First-principles data

| Crystal | Symmetry | System | Functional | Remark | Result | experimental value |
|---|---|---|---|---|---|---|
| beta-Ge3N4(0001) surface | - | film 7.8 angstroms in thickness | DFT (LDA) | - | ionization energy 6.16 eV | - |
| orthorhombic In2GaPSb2(010) surface | Imm2 | film 6.7 angstroms in thickness | MACE-MPA-0 (machine-learned potential) | - | surface energy 0.39 J/m² | - |
| monoclinic VCrPt4(100) surface | C2/m | film 12.6 angstroms in thickness | DFT-PBE | not the ground state | magnetic moment 0.44 μB per atom | - |
| tetragonal NiSi3P4 | I-42m | Si-site In (site 2 of 2), substitution level 1/12 | DFT (r2SCAN) | - | substitution energy 0.57 eV | - |
| monoclinic SnGe2SeTe2(010) surface | Cm | film 8.3 angstroms in thickness | PW91 | - | ionization energy 4.69 eV | - |
| CdI2-type PtO2 | - | isolated sheet, 3-layer | HSE06@PBE | - | calculated band gap 2.96 eV | PtO2 (P-3m1): band gap = 1.8 eV (nanostructure, quoted from Jin et al.) |
| Ga4AlSb5 | Imm2 | (100) surface, 4.4 Å film | DFT (r2SCAN) | - | electron affinity 3.82 eV | - |
| β-Si3N4 | - | - | hybrid DFT (HSE06) | - | calculated widest gap near the Fermi level 5.761 eV; calculated gap between filled and empty levels 5.761 eV | Si3N4 (amorphous): band gap = 5.0 eV (stoichiometric) |
| tetragonal TlInSe2 | I4/mcm | neutral Tl-on-In antisite, 32-atom simulation cell | HSE06@PBE | - | calculated widest gap near the Fermi level 0.882 eV; calculated gap between filled and empty levels 0.882 eV | undoped TlInSe2 (I4/mcm): band gap = 1.22 eV (single crystal, 300 K, indirect) |
| tetragonal SrPd2Ge2 | I4/mmm | neutral missing Pd atom, 25-atom simulation cell | DFT-PBEsol | - | density of states within about 0.4 eV of the Fermi level 0.546 states/eV per atom | - |
| ZrTi3S8 | Cmmm | - | DFT (r2SCAN) | doubtful: so small a gap may close between the k-points | calculated band gap 0.09 eV | - |
| Sc2GaAlO6 | R3 | - | DFT-PBE | - | lattice constant a 5.151 Å; lattice constant c 13.91 Å | - |
| B1 LiCl | - | - | DFT (r2SCAN) | - | volume 16.3 Å³ per atom | volume = 17.00 Å³/atom (diffraction) |
| TiPdSi2 | P21/m | (010) surface, 7.0 Å film | DFT (r2SCAN) | - | density of states within about 0.2 eV of the Fermi level 0.559 states/eV per atom | - |
| trigonal AgCuBr2 | P3m1 | - | PET-OMat-S (machine-learned potential) | without LO-TO splitting | highest zone-center phonon 156 cm⁻¹ | - |
| TiNbRu4Al2 | R-3m | - | DFT (r2SCAN) | - | density of states within about 0.2 eV of the Fermi level 0.543 states/eV per atom | - |
| orthorhombic V2NbWO8 | Imm2 | - | DFT (r2SCAN) | - | magnetic moment 0.41 μB per atom | - |
| cubic HfNb3N4 | Pm-3m | - | DFT-PBEsol | - | formation energy -1.39 eV per atom | - |
| Heusler TiRu2Al | Fm-3m | (110) surface, 8.5 Å film | r2SCAN+SOC | - | density of states within about 0.2 eV of the Fermi level 0.626 states/eV per atom | - |
| Fe2P-type Pt2Ge(10-10) surface | - | film 17.8 angstroms in thickness | SevenNet-l3i5 (machine-learned potential) | - | surface energy 0.98 J/m² | - |
| trigonal YIn2Ga3N6 | P31m | - | DFT-PBEsol | - | electron effective mass 0.15 electron masses | - |
| trigonal CdMnTe2(11-20) surface | P-3m1 | film 6.4 angstroms in thickness | PET-OMat-S (machine-learned potential) | - | surface energy 0.26 J/m² | - |
| hexagonal MgY2Te4 | P-6m2 | neutral missing Y atom, 28-atom simulation cell, with respect to the elemental phases | DFT-PBEsol | doubtful: it includes the strain energy of another functional's geometry | formation energy 4.97 eV | - |
| trigonal In2NAs | P3m1 | N-site C, substitution level 1/9 | DFT (r2SCAN) | - | density of states within about 0.4 eV of the Fermi level 0.149 states/eV per atom | - |